Simulation summary

1. LaScBi2O6 (lanthanum scandium bismuth oxide) (R3): DFT (PBE) lattice constant a 6.039 Å, lattice constant c 15.16 Å, density 7.260 g/cm³, mean distance to the nearest neighbour 2.213 Å
2. NaCl-type lanthanum monosulphide: DFT (PBE) volume 25.5 Å³ per atom [measured: volume 25.08 Å³/atom (diffraction)]
3. Ti-In compound TiIn (P4/mmm): DFT (PBEsol) density of states within about 0.2 eV of the Fermi level 0.819 states/eV per atom, mean Fermi velocity 3.621 10⁵ m/s
4. TiSi4C5 (R3m): DFT (PBE) mean electron mass 0.99 electron masses
5. HfNbO4 (hafnium niobium oxide) (P-4m2), (001)-plane biaxial strain: -2%: DFT (PBE) strain normal to the (001) plane 1.153 %
6. Ta3Mo3N4 (tantalum molybdenum nitride) (P4mm): DFT (PBE) lattice constant a 3.044 Å, lattice constant c 12.65 Å, density 12.56 g/cm³, mean distance to the nearest neighbour 2.177 Å, shortest distance from N to its first shell of neighbours 2.134 Å, longest distance from N to its first shell of neighbours 2.276 Å
7. WMo3S5Se3 (Cm), (100)-plane biaxial strain: -1.5%: PBE+D3(BJ) lattice constant a 25.42 Å, lattice constant b 3.150 Å, lattice constant c 5.452 Å, density 6.766 g/cm³, mean distance to the nearest neighbour 2.423 Å, shortest distance from S to its first shell of neighbours 2.388 Å
8. IrCoNiAl3 (P3m1): DFT (PBEsol) density of states within about 0.2 eV of the Fermi level 0.644 states/eV per atom, spin polarisation near the Fermi level -8.04 %, largest spin moment on one atom 0.351 μB
9. K2OsCl4Br2 (Imm2): HSE06 hybrid DFT largest spin moment on one atom 1.618 μB
10. In2GaAlO6 (indium gallium aluminum oxide) (P-6m2): DFT (PBEsol) elastic constant C33 298.2 GPa, elastic constant C44 101.9 GPa, Poisson's ratio (Hill average) 0.310, longitudinal speed of sound in a polycrystal 6.970 km/s, transverse speed of sound in a polycrystal 3.655 km/s, elastic Debye temperature 543.0 K
11. cubic strontium titanium oxide, ε_[110] = +1.2%, uniaxial: DFT (PBEsol) density 5.120 g/cm³, mean distance to the nearest neighbour 2.109 Å, shortest distance from Sr to its first shell of neighbours 2.746 Å, longest distance from Sr to its first shell of neighbours 2.788 Å, mean transverse strain -0.280 % [measured: unstrained SrTiO3 (perovskite, Pm-3m): density 5.12 g/cm³ (from unit-cell volume)]
12. Ba2OI2 (Ibam): r2SCAN meta-GGA calculated band gap 3.39 eV